HSE run on CaYPTe (space group R3m, rhombohedral) finished: theoretical minimum direct band gap = 2.224 eV, hole conductivity effective mass (directional harmonic mean) = 0.264 m_e
r²SCAN run on AuInGeSe2S2 (space group C2, monoclinic), +1.6% [100] uniaxial strain, lateral dimensions fixed finished: theoretical minimum direct band gap = 1.165 eV
r²SCAN run on 87R-SiC finished: theoretical minimum direct band gap = 3.516 eV; vs experiment: SiC (cubic, F-43m): smallest direct gap 6.0 eV (300 K)
GGA-PBEsol run on N-Nb2O5, (001) in-plane biaxial strain of -2.4% (remark: doubtful: the cell isn't fully relaxed) finished: theoretical minimum direct band gap = 2.194 eV; vs experiment: unstrained Nb2O5 (orthorhombic, Pbam): band gap 3.5 eV
vdW-DF-cx run on Ca2NF (space group Fd-3m, cubic) finished: theoretical minimum direct band gap = 1.997 eV
r²SCAN run on Li2CdSiS2Se2 (space group Fmm2, orthorhombic) finished: theoretical minimum direct band gap = 2.626 eV
GGA-PBEsol run on KBa2O6I (space group R-3, rhombohedral), +1.6% [11-20] uniaxial strain, lateral dimensions fixed finished: theoretical minimum direct band gap = 3.048 eV
HSE06+D3 run on C10H10Fe (space group P21/c, monoclinic), under an applied pressure of 1 GPa finished: theoretical minimum direct band gap = 4.845 eV
HSE run on α-SnS (space group Pnma), +1.6% biaxial strain in the (001) plane, other dimensions held finished: theoretical minimum direct band gap = 1.946 eV; vs experiment: unstrained SnS (orthorhombic alpha, Pnma): smallest direct gap 1.5 eV
HSE run on 2H-MoTe2 finished: theoretical minimum direct band gap = 1.396 eV; vs experiment: smallest direct gap 1.03 eV (room-temperature photoluminescence)
TASK run on In6Al2P3As5 (space group R3m) finished: theoretical minimum direct band gap = 1.290 eV
r²SCAN run on MgCd3Zn2S6 (space group P3m1, trigonal), (11-20) in-plane biaxial strain of -3% finished: theoretical minimum direct band gap = 1.930 eV
vdW-DF run on Na2HgGeS4 (space group I-42m, tetragonal) finished: theoretical minimum direct band gap = 1.343 eV
HSE run on CsNaBi2Ti4O12 (space group Amm2), -1.5% biaxial strain in the (001) plane, other dimensions held finished: theoretical minimum direct band gap = 4.103 eV, strain energy per atom = 4.658 meV atom⁻¹, mean in-plane stress σ∥ (positive = tensile) = -3.604 GPa
HSE run on RbNa5As2 (space group P3m1, trigonal) finished: theoretical minimum direct band gap = 0.470 eV
GLLB-SC run on SnC (space group P63mc) finished: theoretical minimum direct band gap = 1.327 eV
DD-PBE0 run on hexagonal WO3 (space group P6/mmm, hexagonal), +3.38% shear, axes [1-100] and [0001] finished: theoretical minimum direct band gap = 2.281 eV; vs experiment: unstrained WO3 (P21/c): smallest direct gap 3.5 eV (direct optical gap, photoelectrochemical)
HSE run on Ga5AlP2Sb4 (space group C2, monoclinic) finished: theoretical minimum direct band gap = 1.297 eV
r2SCANh run on PtAgO2 (space group P2/m) finished: theoretical minimum direct band gap = 1.711 eV
vdW-DF3-opt2 run on MgZn5Se2Te4 (space group P3m1, trigonal), uniaxial strain ∥ [1-100]: +0.75% finished: theoretical minimum direct band gap = 0.574 eV
DD-RSH-CAM run on PbTiGe2O7 (space group C2, monoclinic) finished: theoretical minimum direct band gap = 4.838 eV
HSE06+D3 run on Mg3Sn2ZnO6 (space group P4mm, tetragonal) finished: theoretical minimum direct band gap = 2.936 eV
TASK run on SnF2 (space group P4/nmm, tetragonal), at the lattice parameters of PbF2 finished: theoretical minimum direct band gap = 4.725 eV
HSE06+D3 run on CBr3F3Ge (space group C2/m), at 2 GPa finished: theoretical minimum direct band gap = 4.699 eV, hole conductivity effective mass (directional harmonic mean) = 1.647 m_e